Calculated properties

monoclinic Hf2TiS6 (space group #12), two-dimensional (2D) nanosheet, 1-layer slab by HSE -> computed minimum direct band gap 1.501 eV
rock-salt niobium(IV) carbide (001), film thickness 13.4 Å by LDA (remark: doubtful: it includes the strain energy of another functional's geometry) -> specific surface energy 1.80 J m⁻²; vs measured: NbC (Fm-3m): mean surface energy = 2.35 J/m²
GaAl3PSb3 (space group Pm) by PET-OMAD-S (machine-learned potential) -> volume 26.5 Å3/atom
hexagonal manganese diboride (space group #191) by r²SCAN -> DOS within ~0.4 eV of EF 0.137 states/eV per atom, highest spin moment of any atom 2.796 μB; vs measured: ordered moment = 2.6 μB (for Mn, 77 K)
tetragonal Hg2ZnCdTe4 (space group #121) by SevenNet-l3i5 (machine-learned potential) -> Voigt–Reuss–Hill shear modulus 13.55 GPa, E_VRH 36.10 GPa, highest phonon frequency at q = 0 for the cell used in the calculation 162.4 cm⁻¹, enthalpy of mixing ΔH_mix from the P-4m2 end members HgZnTe2 and HgCdTe2 -0.534 meV atom⁻¹, polycrystalline Poisson's ratio ν (Hill average) 0.332, longitudinal wave speed cL in a polycrystal 2.882 km/s
MgZn5S3Te3 (space group Pm), neutral Te vacancy (site 2 of 3), 24-atom cell, from the pure elements by r²SCAN -> E_form 3.11 eV
baddeleyite-type titanium(IV) oxide (001) (space group #14), film thickness 4.9 Å by GGA-PBEsol -> ionisation energy 7.50 eV; vs measured: TiO2 (P42/mnm): ionisation energy = 7.57 eV (single crystal, (001) face, UPS work function plus XPS valence-band edge)
2H-copper scandium oxide by rigid-ion Morse (force field) -> volume 12.7 Å3/atom; vs measured: volume = 12.78 Å³/atom (200 K, diffraction)
orthorhombic TiVGe2Si2 (110) (space group #22), film thickness 8.4 Å by r²SCAN -> DOS within ~0.2 eV of EF 0.713 states/eV per atom
monoclinic ordered Ge1.5Si1.5N4 (space group #9), neutral V_N defect (site 8 of 8), calculated in a cell of 28 atoms by GGA-PBE (remark: doubtful) -> total magnetization of the cell 0.500 μB, highest spin moment of any atom 0.042 μB
monoclinic LaY2LuO6 (space group #6) by PBE0 -> computed max. energy gap near EF 6.259 eV, computed electronic gap between occupied and empty levels 6.259 eV
columbium, Pb_Nb defect, sublattice concentration 1/32 by r²SCAN -> DOS within ~0.4 eV of EF 1.231 states/eV per atom
Sn2SiGeO8 (space group Immm) by MACE-MPA-0 (machine-learned potential) -> compression modulus 204 GPa
orthorhombic SnSeS (110) (space group #74), film thickness 10.8 Å by GGA-PBE -> CBM depth below vacuum 5.28 eV
Zn3CdS4 (space group P-43m) by HSE06@PBE -> computed electronic band gap 3.07 eV; vs measured: Cd0.25Zn0.75S (alloy, P63mc): band gap = 3.2 eV (film, optical absorption)
Ge5HfN8 (space group Pm), O substituting for N (site 1 of 8), 1 in 16 by GGA-PBE -> energy of substitution -1.23 eV